DFT results

Formula; Symmetry; System; Functional; Remark; Result; lab value
Ti5Zn2Al; I4/mmm; -; PBEsol; without LO-TO splitting; ω_max(Γ) 324 1/cm; -
InScO3; R3m; -; PBEsol; -; volume 12.8 Å³/atom; -
Zr2W3TiC6; P4mm; under biaxial strain of -1% in the (100) plane; PET-OMat-S (machine-learned potential); -; volume 11.1 Å³/atom; -
B8 MgTe; -; (0001)-plane biaxial strain: +4.5%, cell clamped out of plane; AM05; -; theoretical smallest valence-to-conduction band gap at the same k-point 1.025 eV; unstrained MgTe (F-43m): band gap = 3.67 eV (2 K)
Cu2HPO4; P1; -; PBEsol; -; electron band mass 0.80 mₑ; -
Zr3B4; Immm; -; PBEsol; -; volume 11.8 Å³/atom; -
TiVCSi; P-3m1; -2.4% uniaxial strain along [0001], other dimensions held; r2SCAN; -; "⟨d_NN⟩ 2.174 Å; shortest V–neighbor distance in the first coordination shell 2.032 Å; longest V–X distance (X = first-shell neighbor) 2.032 Å"; -
Nb2CrFe3; P63/mmc; uniaxial ε_[0001] = +2.4%, ε_⊥ = 0; PBEsol; -; total magnetic moment per atom 0.32 Bohr magnetons per atom; -